With DFT (LDA), we obtain for MoN3W2 [Imm2, #44] (Imm2-type order, 50% pairs of dissimilar atoms) a calculated E_gap of 0.0 eV.
With DFT-PBEsol, we obtain for AsFMgZn [P3m1, #156] a frequency of the lowest Γ-point optical mode (negative values denote imaginary frequencies) of -118.8 1/cm.
Calculations on AgO4Pt2Y [I4/mmm, #139] with MACE-MPA-0 (machine-learned potential) yield a VRH shear modulus G of 42.65 GPa, an E_VRH of 118.1 GPa, an elastic tensor component C11 of 190.5 GPa, an elastic tensor component C12 of 169.5 GPa, an elastic tensor component C13 of 93.67 GPa and an elastic tensor component C33 of 497.0 GPa.
Calculations on InN2Sc [R-3m, #166] ((0001)-plane biaxial strain: -2.4%) with DFT-r2SCAN yield a calculated E_g^dir of 3.169 eV.
Calculations on Al4SSe3 [P3m1, #156] with PBE+D3 yield an electron band mass of 0.76 m₀.
Calculations on O3PbSi [Pm-3m, #221] ((111)-plane biaxial strain: +1.6%) with DFT-PBE yield a calculated E_g^dir of 2.784 eV.
With PET-OMat-S+D3(BJ) (machine-learned potential), we obtain for zinc-blende GaP [F-43m] (at 4 GPa) a VRH shear modulus G of 51.86 GPa, an E_VRH of 132.5 GPa, an elastic tensor component C11 of 145.8 GPa, an elastic tensor component C12 of 76.27 GPa and an elastic tensor component C44 of 67.79 GPa. In experiments on GaP (F-43m) at ambient pressure, the shear modulus is 56.5 GPa, the Young's modulus is 139 GPa (polycrystal, 298 K) and the C44 is 70.33 GPa (single crystal, 300 K). In experiments on GaP (cubic, F-43m) at ambient pressure, the C12 is 62 GPa. In experiments on GaP (zinc blende, F-43m) at ambient pressure, the C11 is 140.5 GPa (300 K).
Calculations on ClLiO3 [Pnma, #62] with PBE0@PBE yield a calculated E_gap of 7.4 eV.
Calculations on AsCoP3 [C2/c, #15] with DFT-PBE yield an E_form of -0.2 eV atom⁻¹.
Calculations on Hf2N4WZr [P-3m1, #164] with PET-OMat-S (machine-learned potential) yield a frequency of the lowest Γ-point optical mode (negative values denote imaginary frequencies) of 73.97 1/cm.
With PBE+D3(BJ), we obtain for Mo4S5Se3 [Pm, #6] (Pm-type order, 25% pairs of dissimilar atoms) a cell volume per atom of 18 Å³ per atom.
Calculations on LuO4Ta [P-4m2, #115] (pressurized to 5 GPa) with DFT-PBE yield a calculated E_g^dir of 2.779 eV.
Calculations on AlGa3In2N6 [P31m, #157] (under uniaxial strain of -3% in the [1-100] direction) with DFT-r2SCAN yield a unit-cell parameter a of 5.586 Å, a cell length c of 5.360 Å, a ρ of 6.182 g/cm^3, a mean nearest-neighbour (NN) spacing of 1.939 Å, a smallest first-neighbour distance of gallium of 1.935 Å and a distance from gallium to the furthest atom in its first coordination sphere of 2.007 Å.
Calculations on IrO5W [Amm2, #38] (under uniaxial strain of +1% in the [010] direction) with DFT-r2SCAN yield a mean density of states in a window of roughly ±0.2 eV centred on E_F of 0.229 states/eV per atom, an energy difference ΔE with respect to the unstrained lattice of 1.553 meV atom⁻¹ and a tension-positive uniaxial stress of 3.923 GPa.
Calculations on Hg2SeSnTe2 [P-3m1, #164] with DFT (LDA) yield an E_form of -0.2 eV atom⁻¹.
Calculations on corundum (Al2O3) ((0001)-plane biaxial strain: -1.2%) with DFT-PBE yield a cell volume per atom of 9 Å³ per atom. In experiments on unstrained Al2O3 (R-3c), the volume is 8.47 Å³/atom (300 K, diffraction).
Calculations on MgO2Zn [C2/m, #12] with DFT-r2SCAN (remark: doubtful: it includes the strain energy of another functional's geometry) yield an E − E(Cmmm ordering) of -2.786 meV atom⁻¹.
Calculations on ClNNb [Pmn2_1, #31] with DFT-r2SCAN yield an E_form of -1.2 eV atom⁻¹.
Calculations on NbP3Ta2 [P-6, #174] with DFT-PBE yield a ρ of 8.393 g/cm^3, a mean nearest-neighbour (NN) spacing of 2.440 Å, a unit-cell parameter a of 6.214 Å, a cell length c of 3.240 Å and an avg. NN distance at the P site (5 neighbors) of 2.495 Å.
Calculations on LaH3 [Fm-3m] (-1% uniaxial strain along [110]) with MACE-MPA-0 (machine-learned potential) yield a cell volume per atom of 11 Å³ per atom.
Calculations on MoS2Se2W [P-6m2, #187] with PET-OMAD-S+D3(BJ) (machine-learned potential) yield an elastic tensor component C44 of 28.54 GPa.
Calculations on InScSe2Te [R3m, #160] with PBE+D3(BJ) yield a calculated E_g^dir of 1.272 eV.
Calculations on HfO8Si2Sn [Cmmm, #65] with DFT-PBE yield a hole effective mass (harmonic mean over directions) of 1.600 m₀, a VRH shear modulus G of 124.8 GPa and an E_VRH of 316.8 GPa.
Calculations on Cd8S4Se3Te [P3m1, #156] with DFT-r2SCAN yield a ρ of 5.187 g/cm^3, a mean nearest-neighbour (NN) spacing of 2.596 Å, a unit-cell parameter a of 4.285 Å, a cell length c of 28.02 Å and an avg. NN distance at the Cd site (4 neighbors) of 2.628 Å.